{"compound": "Ba₃YB₉O₁₈", "space_group": "P6₃/m, hexagonal", "method": "r2SCAN", "volume [Å³/atom]": 12.3, "measured": "volume 12.20 Å³/atom (293 K, diffraction)"}
{"compound": "CeHoSi", "space_group": "I4/mmm", "method": "r²SCAN+rVV10", "volume [Å³/atom]": 23.6}
{"compound": "Hf₄O", "space_group": "Cmce, orthorhombic", "method": "r2SCAN", "volume [Å³/atom]": 18.2}
{"compound": "BiIn3S6", "space_group": "P21/m", "method": "r²SCAN+rVV10", "volume [Å³/atom]": 22.1}
{"compound": "Sr₃Ag₄Sn₄", "space_group": "Immm, orthorhombic", "method": "r²SCAN+rVV10", "volume [Å³/atom]": 27.2}
{"compound": "Ag2Zn(SCN)4", "space_group": "C2/c", "method": "r²SCAN+rVV10", "volume [Å³/atom]": 18.8, "measured": "volume 19.50 Å³/atom (178 K, diffraction)"}
{"compound": "V₂Ru", "space_group": "I4/mmm, tetragonal", "method": "r²SCAN+rVV10", "volume [Å³/atom]": 13.1}
{"compound": "Y₇Ta₃O₁₈", "space_group": "P-1, triclinic", "method": "r2SCAN", "volume [Å³/atom]": 12.8}
{"compound": "LaAg₅Cd₇", "space_group": "Imm2, orthorhombic", "method": "r2SCAN", "volume [Å³/atom]": 20.9}
{"compound": "Sc₅Co₂", "space_group": "C2/c, monoclinic", "method": "r2SCAN", "volume [Å³/atom]": 19.6}
{"compound": "Y4N3", "space_group": "C2/m", "method": "r2SCAN", "volume [Å³/atom]": 17.2}
{"compound": "Ti₃Mo₂Si₃", "space_group": "Amm2, orthorhombic", "method": "r²SCAN+rVV10", "volume [Å³/atom]": 14.7}
{"compound": "Sc₃₉N₃₄", "space_group": "P-3m1, trigonal", "method": "r2SCAN", "volume [Å³/atom]": 12.3}
{"compound": "CaAu", "space_group": "Pm-3m, cubic", "method": "r2SCAN", "volume [Å³/atom]": 23.4}
{"compound": "Zr₂Ni₂Si₃", "space_group": "Cmcm, orthorhombic", "method": "r2SCAN", "volume [Å³/atom]": 14.7}
{"compound": "ScHf7O16", "space_group": "Fm-3m", "method": "r2SCAN", "volume [Å³/atom]": 10.8}
{"compound": "La₃Ni₂Sn₃", "space_group": "Cmcm, orthorhombic", "method": "r²SCAN+rVV10", "volume [Å³/atom]": 24.8}
{"compound": "MnIr2", "space_group": "Cmcm", "method": "r2SCAN", "volume [Å³/atom]": 13.8}
{"compound": "Sc₂CuSi₃", "space_group": "Fmmm, orthorhombic", "method": "r2SCAN", "volume [Å³/atom]": 16.4}
{"compound": "NaSn2Se3", "space_group": "Immm", "method": "r²SCAN+rVV10", "volume [Å³/atom]": 25.0}
{"compound": "Ca₂₇(SO)(O₂)₂₆", "space_group": "I4mm, tetragonal", "method": "r2SCAN", "volume [Å³/atom]": 12.4}
{"compound": "K₂Te₅", "space_group": "C2/m, monoclinic", "method": "r2SCAN", "volume [Å³/atom]": 38.1}
{"compound": "ZrOsH₃", "space_group": "Cmcm, orthorhombic", "method": "r²SCAN+rVV10", "volume [Å³/atom]": 8.9}
{"compound": "Ta₃N₅", "space_group": "Cmcm, orthorhombic", "method": "r2SCAN", "volume [Å³/atom]": 12.8, "measured": "volume 12.73 Å³/atom (diffraction)"}